First-principles data

## YSc$_2$In$_3$N$_6$ (#47)
HSE06 hybrid DFT results
computed largest E$_g$ near the Fermi energy: 1.181 eV
computed E$_{gap}$ (HOMO-LUMO): 1.181 eV

## TiS3, sheet
HSE06 hybrid DFT results
computed largest E$_g$ near the Fermi energy: 1.095 eV
computed E$_{gap}$ (HOMO-LUMO): 1.095 eV

## SrTeO$_3$ (#14), $\mathrm{S_{O}}$ center (site 3 of 3), 1/24 substitution
CAM-B3LYP results
computed largest E$_g$ near the Fermi energy: 7.705 eV
computed E$_{gap}$ (HOMO-LUMO): 7.705 eV

## stannite Cu2HgSnSe4 (I-42m), Pb substituting for Sn, 1 in 5
HISS results
computed largest E$_g$ near the Fermi energy: 0.449 eV
computed E$_{gap}$ (HOMO-LUMO): 0.449 eV
measured: undoped Cu2HgSnSe4 (tetragonal, I-42m): band gap = 0.17 eV

## LaFAt$_2$ (#160), $\mathrm{Cl_{At}}$ center (site 1 of 2), 1/14 substitution
HSE06+D3(BJ) results
computed largest E$_g$ near the Fermi energy: 3.135 eV
computed E$_{gap}$ (HOMO-LUMO): 3.135 eV

## Ca2SnO4 (Pbam), In substituting for Ca, 1 in 8
HSE06 hybrid DFT results
computed largest E$_g$ near the Fermi energy: 3.583 eV
computed E$_{gap}$ (HOMO-LUMO): 0.000 eV
measured: undoped Ca2SnO4 (Pbam): band gap = 5.05 eV

## In3Al3PAs5 (Pm), Zn substituting for Al (next to 3 As and 1 P), 1 in 6
GGA-PBEsol results
computed largest E$_g$ near the Fermi energy: 0.583 eV
computed E$_{gap}$ (HOMO-LUMO): 0.000 eV

## K$_3$NaMo$_2$O$_8$ (#164)
DD-RSH-CAM results
computed largest E$_g$ near the Fermi energy: 8.918 eV
computed E$_{gap}$ (HOMO-LUMO): 8.918 eV

## α-Li$_2$O, $\mathrm{Sn_{Li}}$ center, doped with 6.25% tin
DFT-LDA results
remark: doubtful: the moment doesn't fit the electron count, so bands are partly filled on this k-mesh
computed largest E$_g$ near the Fermi energy: 0.846 eV
computed E$_{gap}$ (HOMO-LUMO): 0.000 eV
measured: undoped Li2O (Fm-3m): band gap = 8.0 eV

## chalcopyrite CuAlSe2 (I-42d)
N12-SX results
computed largest E$_g$ near the Fermi energy: 2.344 eV
computed E$_{gap}$ (HOMO-LUMO): 2.344 eV
measured: band gap = 2.67 eV (chalcopyrite, 298 K)

## HfSnPtS$_6$, $\mathrm{Sb_{Pt}}$ center in a sheet, 1/4 substitution
HSE12 results
computed largest E$_g$ near the Fermi energy: 1.031 eV
maximum local spin moment: 0.146 Bohr magnetons

## Ba2CoSi2O7 (C2/c), neutral Ba vacancy, 24-atom cell
HSE06 hybrid DFT results
computed largest E$_g$ near the Fermi energy: 2.835 eV
computed E$_{gap}$ (HOMO-LUMO): 2.835 eV
M$_{tot}$ per cell: 8 Bohr magnetons
maximum local spin moment: 3.080 Bohr magnetons

## Mo$_3$InS$_3$ (#176), neutral $\mathrm{Mo_{In}}$ center, simulation box of 28 atoms
PBE0-1/3 results
remark: doubtful: the k-mesh, or the interpolation on it, may be too coarse
computed largest E$_g$ near the Fermi energy: 1.457 eV
computed E$_{gap}$ (HOMO-LUMO): 1.457 eV

## KB$_3$H$_8$ (#11)
evGW0@r2SCAN results
computed largest E$_g$ near the Fermi energy: 9.292 eV
computed E$_{gap}$ (HOMO-LUMO): 9.292 eV

## Rb2KYF6 (P21/c), neutral Y vacancy, 40-atom cell
B3LYP results
computed largest E$_g$ near the Fermi energy: 4.131 eV
computed E$_{gap}$ (HOMO-LUMO): 1.003 eV
M$_{tot}$ per cell: 3 Bohr magnetons
maximum local spin moment: 0.494 Bohr magnetons

## O1-NiO2 (P-3m1), Br substituting for O, 8.33% Br
HSE06+D3(BJ) results
computed largest E$_g$ near the Fermi energy: 0.829 eV
computed E$_{gap}$ (HOMO-LUMO): 0.000 eV
M$_{tot}$ per cell: 1 Bohr magnetons
maximum local spin moment: 0.549 Bohr magnetons

## LiCaSb (Pnma), Mg substituting for Li, 1 in 8
HSE06 hybrid DFT results
remark: doubtful
computed largest E$_g$ near the Fermi energy: 0.928 eV

## YTlSeTe (#160), neutral $\mathrm{V_{Tl}}$ center, simulation box of 28 atoms
HSE06 hybrid DFT results
computed largest E$_g$ near the Fermi energy: 1.675 eV
computed E$_{gap}$ (HOMO-LUMO): 0.000 eV

## Ga$_3$AlP$_4$ (#156)
r2SCAN+D3(BJ) results
computed largest E$_g$ near the Fermi energy: 1.721 eV
computed E$_{gap}$ (HOMO-LUMO): 1.721 eV

## Ba2AlNbO6 (P4/mmm)
SCAN results
computed largest E$_g$ near the Fermi energy: 0.643 eV
computed E$_{gap}$ (HOMO-LUMO): 0.643 eV

## YInZnS3 (Cmcm)
r2SCAN+rVV10 results
computed largest E$_g$ near the Fermi energy: 2.093 eV
computed E$_{gap}$ (HOMO-LUMO): 2.093 eV

## Bi2S3O12 (C2/c)
HISS results
computed largest E$_g$ near the Fermi energy: 6.982 eV
computed E$_{gap}$ (HOMO-LUMO): 6.982 eV

## wolframite-type ScNbO$_4$ (#13), $\mathrm{Al_{Sc}}$ center, 1/4 substitution
HSE06 hybrid DFT results
computed largest E$_g$ near the Fermi energy: 5.126 eV
computed E$_{gap}$ (HOMO-LUMO): 5.126 eV
measured: ScNbO4 (P2/c): optical gap = 4.8 eV (from a fit with excitons, not a Tauc plot, at room temperature, by diffuse reflectance, on a powder)

## InGaZnO4 (Cmcm), Mg substituting for In, 1 in 4
r2SCAN meta-GGA results
remark: doubtful
computed largest E$_g$ near the Fermi energy: 1.769 eV
measured: undoped InGaZnO4 (R-3m): band gap = 3.5 eV (single crystal)